{"compound": "CuPt", "space_group": "P4/mmm", "method": "r2SCAN", "atomic volume [Å³ per atom]": 13}
{"compound": "BaIrNiAg", "space_group": "R3m", "method": "LDA", "atomic volume [Å³ per atom]": 21}
{"compound": "ZrTiSe4", "space_group": "P2/m", "system": "-3% uniaxial strain along [010]", "method": "HSE06+D3(BJ)", "atomic volume [Å³ per atom]": 22, "measured": "unstrained ZrTiSe4 (P2/m): volume = 23.13 Å³/atom (diffraction)"}
{"compound": "Li2MgH4", "space_group": "I4/mmm", "method": "HSE06", "atomic volume [Å³ per atom]": 10}
{"compound": "zirconium titanate", "space_group": "C2", "system": "+1.5% biaxial strain in the (001) plane", "method": "r2SCAN", "atomic volume [Å³ per atom]": 13}
{"compound": "hexagonal cadmium monosulfide", "method": "OFR2", "atomic volume [Å³ per atom]": 25, "measured": "volume = 25.12 Å³/atom (diffraction)"}
{"compound": "NaAlSe2", "space_group": "C2/c", "system": "-1.6% biaxial strain in the (001) plane", "method": "HSE06", "atomic volume [Å³ per atom]": 25}
{"compound": "Ba3In2As4", "space_group": "C2/m", "method": "PET-MAD-S 1.6 (machine-learned potential)", "atomic volume [Å³ per atom]": 32}